First-principles data

Within DFT-r2SCAN, ordered Sc0.75Al0.25N (space group No. 47) is found to have a volume of 10.8 Å³ per atom.

Rb2SnO2 (space group P212121) was studied in DFT-PBE, where its volume equals 25.9 Å³ per atom. As measured, it has a volume of 24.10 Å³/atom (diffraction).

Ga4AlSb3As2 (space group Imm2) was studied in optB88-vdW, where its volume equals 27.8 Å³ per atom.

CoNiCu (space group No. 156) was studied in EAM (force field), where its volume equals 11.3 Å³ per atom.

Within SevenNet-l3i5 (machine-learned potential), YSc3GaN5 (space group P1) is found to have a volume of 12.0 Å³ per atom.

Within SevenNet-0 (machine-learned potential), InGaAsSb (space group No. 160) is found to have a volume of 29.8 Å³ per atom.

Within SevenNet-l3i5 (machine-learned potential), InGaTeSe (space group No. 10) is found to have a volume of 27.1 Å³ per atom.

Within EAM (force field), Al2Cu (space group No. 12) is found to have a volume of 13.7 Å³ per atom. Measurements on Al2Cu (I4/mcm) find a volume of 14.96 Å³/atom (diffraction).

Within DFT-PBE, La12AlGaAs2 (space group No. 139) is found to have a volume of 29.7 Å³ per atom.

Within DFT-PBE, ordered GeS0.75Se1.25 (space group No. 5) is found to have a volume of 27.9 Å³ per atom.

CsRbBrI (space group No. 139) was studied in PET-OMat-S (machine-learned potential), where its volume equals 44.1 Å³ per atom.

Within SevenNet-l3i5 (machine-learned potential), BaSrHf2O6 (space group No. 44) is found to have a volume of 14.4 Å³ per atom.

Within MACE-MPA-0+D3(BJ) (machine-learned potential), ordered Mg0.5Zn0.5O (space group No. 166) is found to have a volume of 9.7 Å³ per atom.

Within DFT-r2SCAN, SnWO4 (space group No. 109) is found to have a volume of 12.0 Å³ per atom. As measured, SnWO4 (Pnna) has a volume of 13.65 Å³/atom (diffraction).

Within DFT-PBE, IrPdGe (space group No. 129) is found to have a volume of 16.0 Å³ per atom.

Within DFT-r2SCAN, B1 ZrN is found to have a volume of 12.1 Å³ per atom. As measured, it has a volume of 11.99 Å³/atom (diffraction).

SnSiO4 (space group C2) was studied in PBE+D3, where its volume equals 17.5 Å³ per atom.

AgNbO3 (space group No. 167) was studied in MACE-MPA-0 (machine-learned potential), where its volume equals 13.8 Å³ per atom. Measurements on AgNbO3 (Pbcm) find a volume of 12.15 Å³/atom (292 K, diffraction).

Within PET-MAD-S 1.6 (machine-learned potential), CuPt-ordered In0.5Ga0.5Sb is found to have a volume of 32.0 Å³ per atom.

Within PET-OMat-S (machine-learned potential), Heusler MnCo2Si is found to have a volume of 11.2 Å³ per atom. Experiment gives it a volume of 11.09 Å³/atom (diffraction).

CoPdSi2 (space group P21) was studied in DFT-PBE, where its volume equals 12.6 Å³ per atom.

Within DFT-PBEsol, YScGa2N4 (space group No. 12) is found to have a volume of 11.0 Å³ per atom.

Within DFT-PBEsol, ordered Cs0.75K0.25 (space group No. 225) is found to have a volume of 96.9 Å³ per atom.

Within DFT-PBE, Ga2AlN2P (space group No. 119) is found to have a volume of 13.9 Å³ per atom.

Within DFT-PBE, In2CS (space group R3m) is found to have a volume of 21.4 Å³ per atom.

ordered Si0.375Ge0.625 (space group No. 215) was studied in DFT (LDA), where its volume equals 20.9 Å³ per atom.

Within RPBE, YRe2SiB (space group No. 63) is found to have a volume of 16.4 Å³ per atom.

Li2TaNbS6 (space group No. 146) was studied in DFT-PBEsol, where its volume equals 18.7 Å³ per atom.

Within DFT-PBEsol, orthorhombic MgSiN2 (space group Pna21) is found to have a volume of 10.7 Å³ per atom.

ordered GeS0.5Te0.5 (space group No. 8) was studied in DFT-PBEsol, where its volume equals 22.6 Å³ per atom.

InGaAl2PN3 (space group No. 6) was studied in DFT-PBE, where its volume equals 15.7 Å³ per atom.

IrPdSi2 (space group No. 31) was studied in PET-MAD-S 1.6 (machine-learned potential), where its volume equals 14.4 Å³ per atom.